Computed values

Crystal & Symmetry & System & Method & Cell volume per atom [Å3/atom] & measured \\
\hline
chalcopyrite AgInSe2 & I-42d & +1.6% uniaxial strain along [001] & HSE06 & 28.3 & unstrained AgInSe2 (I-42d): volume 27.00 Å³/atom (diffraction) \\